{"compound": "In₃IrMg₄", "space_group": "P4/mmm", "method": "r2SCAN", "formation energy [eV per atom]": -0.21}
{"compound": "RuNa₂KCl₆", "space_group": "R3", "method": "r2SCAN+rVV10", "nearest neighbours (Ru–Cl) [Å]": 2.37, "nearest neighbours (Na–Cl) [Å]": 2.70, "nearest neighbours (K–Cl) [Å]": 2.96}
{"compound": "SnAg₇Te₆", "space_group": "R3", "method": "r2SCAN+rVV10", "plasma frequency [eV]": 2.46, "rms Fermi velocity [×10⁵ m/s]": 3.70, "resistivity times mean free path [×10⁻¹⁶ Ω m²]": 32.5, "lowest plasma frequency [eV]": 1.80, "highest plasma frequency [eV]": 2.73, "resistivity times mean free path along best axis [×10⁻¹⁶ Ω m²]": 27.2}
{"compound": "Er3InN", "space_group": "Pm-3m", "method": "r2SCAN", "formation energy [eV per atom]": -1.21}
{"compound": "MgSrRb₂Br₆", "space_group": "P2₁/c", "method": "r2SCAN+rVV10", "electron mass (along b) [m_e]": 0.33, "electron mass (at 18° from the normal to the ab plane) [m_e]": 0.34, "electron mass (at 18° from a) [m_e]": 0.35}
{"compound": "β-tin selenide", "method": "GW (G0W0 from HSE06)", "computed band gap [eV]": 0.72, "experimental value": "SnSe (orthorhombic GeS type, Pnma): band gap = 0.9 eV"}
{"compound": "In₃Nb₂Sc₄N₃", "space_group": "C2/c", "method": "r2SCAN", "states at the Fermi level per eV per atom of its element (Sc 3d)": 0.29, "states at the Fermi level per eV per atom of its element (Nb 4d)": 0.47, "states at the Fermi level per eV per atom of its element (In 5s)": 0.028, "states at the Fermi level per eV per atom of its element (In 5p)": 0.14, "states at the Fermi level per eV per atom of its element (N 2p)": 0.034}
{"compound": "TcAg₃Br₆Cl₂", "space_group": "C2/m", "method": "r2SCAN+rVV10", "mean Bader charge (Ag) [e]": 0.65, "mean Bader charge (Tc) [e]": 1.41, "mean Bader charge (Br) [e]": -0.39, "mean Bader charge (Cl) [e]": -0.50}
{"compound": "CrMg₂CaN₄", "space_group": "Pmn2₁", "method": "HSE06", "computed band gap [eV]": 2.87}
{"compound": "MnYB", "space_group": "P4/nmm", "method": "r2SCAN+rVV10", "resistivity times mean free path along worst axis [×10⁻¹⁶ Ω m²]": 20.3, "spin polarisation of current [%]": 23}
{"compound": "Al₂AgSr", "space_group": "R3m", "method": "r2SCAN", "colour CIELAB (L*)": 72, "colour CIELAB (a*)": 1, "colour CIELAB (b*)": -5, "colour CIELAB (C*)": 5}
{"compound": "MnBrCl", "space_group": "C2/m", "method": "r2SCAN+U+rVV10", "hole mass (along b) [m_e]": 0.63, "hole mass (at 8° from the normal to the ab plane) [m_e]": 23, "hole mass (at 8° from a) [m_e]": 32}
{"compound": "Pa₂HgBaO₇", "space_group": "I-4m2", "method": "r2SCAN", "volume [Å³ per atom]": 17.5}
{"compound": "Hf₂I₃Br₃", "space_group": "P-62m", "method": "r2SCAN+rVV10", "volume [Å³ per atom]": 34.9}
{"compound": "Rh₂Li₆O₇", "space_group": "P-1", "method": "r2SCAN", "volume [Å³ per atom]": 9.3}
{"compound": "Y₂SrSi₃O₁₀", "space_group": "P-1", "method": "r2SCAN with spin–orbit coupling", "valence spin splitting [meV]": 0.00, "valence spin splitting coefficient α [eV Å]": 0.00, "conduction spin splitting [meV]": 0.00, "conduction spin splitting coefficient α [eV Å]": 0.00}
{"compound": "Zn₅ScY₄", "space_group": "P4/mmm", "method": "r2SCAN", "reflectance (450 nm) [%]": 49, "reflectance (550 nm) [%]": 49, "reflectance (633 nm) [%]": 49, "reflectance (650 nm) [%]": 49}
{"compound": "Ca2CuAu4Si3", "space_group": "P-4m2", "method": "r2SCAN", "colour CIELAB (L*)": 77, "colour CIELAB (a*)": 3, "colour CIELAB (b*)": -2, "colour CIELAB (C*)": 4}
{"compound": "Fe2TiV3(PO4)6", "space_group": "P1", "method": "r2SCAN+U", "volume [Å³ per atom]": 12.1}
{"compound": "Ru₂Ta₂Zr", "space_group": "Cmcm", "method": "r2SCAN", "plasma frequency [eV]": 4.03, "rms Fermi velocity [×10⁵ m/s]": 4.22, "resistivity times mean free path [×10⁻¹⁶ Ω m²]": 13.7, "lowest plasma frequency [eV]": 2.30, "highest plasma frequency [eV]": 4.82, "resistivity times mean free path along best axis [×10⁻¹⁶ Ω m²]": 9.03}
{"compound": "Zn₃Zr₂Sc₃", "space_group": "Immm", "method": "r2SCAN", "plasma frequency [eV]": 3.11, "rms Fermi velocity [×10⁵ m/s]": 3.39, "resistivity times mean free path [×10⁻¹⁶ Ω m²]": 18.2, "lowest plasma frequency [eV]": 2.53, "highest plasma frequency [eV]": 3.90, "resistivity times mean free path along best axis [×10⁻¹⁶ Ω m²]": 12.1}
{"compound": "CoTm₂Ge₂", "space_group": "C2/m", "method": "r2SCAN", "elastic constant (C11) [GPa]": 185, "elastic constant (C12) [GPa]": 57.5, "elastic constant (C13) [GPa]": 48.1, "elastic constant (C22) [GPa]": 192, "elastic constant (C23) [GPa]": 69.9, "elastic constant (C33) [GPa]": 178}
{"compound": "ScHgRbF₆", "space_group": "P312", "method": "r2SCAN shifted to the HSE06 gap", "refractive index at 589 nm (across c)": 1.49, "refractive index at 589 nm (along c)": 1.45}
{"compound": "Pu3I7Cl", "space_group": "P3m1", "method": "r2SCAN+rVV10", "magnetic moment [μB per atom]": 1.45}
{"compound": "Pd₂Mg₅Sc", "space_group": "Immm", "method": "r2SCAN", "mean Bader basin volume (Sc) [Å³]": 14.0, "mean Bader basin volume (Mg) [Å³]": 9.4, "mean Bader basin volume (Pd) [Å³]": 42.6}
{"compound": "IrRhY", "space_group": "Imma", "method": "r2SCAN", "reflectance (450 nm) [%]": 64, "reflectance (550 nm) [%]": 64, "reflectance (633 nm) [%]": 69, "reflectance (650 nm) [%]": 69}
{"compound": "BaS₄O₁₃", "space_group": "C2/c", "method": "r2SCAN", "distance to the next valence band [eV]": 0.00}
{"compound": "AgRb₂Cl₃", "space_group": "Pnma", "method": "HSE06", "computed band gap [eV]": 4.51}
{"compound": "Sn₂Pt₂Mg₃", "space_group": "P6₃/mmc", "method": "r2SCAN", "interband ε2 (3 eV)": 9.3, "interband ε2 (5 eV)": 6.5}
{"compound": "La₄O₃N₂", "space_group": "C2/m", "method": "r2SCAN shifted to the HSE06 gap", "refractive index at 589 nm (at 25° from a)": 2.32, "refractive index at 589 nm (at 60° from c)": 2.37, "refractive index at 589 nm (along b)": 2.38}
{"compound": "Sc3Ag4Ge2Si2", "space_group": "Immm", "method": "r2SCAN", "mean Bader charge (Sc) [e]": 1.58, "mean Bader charge (Ag) [e]": -0.49, "mean Bader charge (Ge) [e]": -1.07, "mean Bader charge (Si) [e]": -0.33}
{"compound": "AlPdFeHf", "space_group": "F-43m", "method": "r2SCAN", "unscreened plasma energy of free electrons [eV]": 3.38, "lowest plasmon [eV]": 16.16, "sunlight absorbed by an opaque piece [%]": 47, "daylight through a 10 nm film [%]": 29, "mean interband ε2 from 800 to 2500 nm": 35}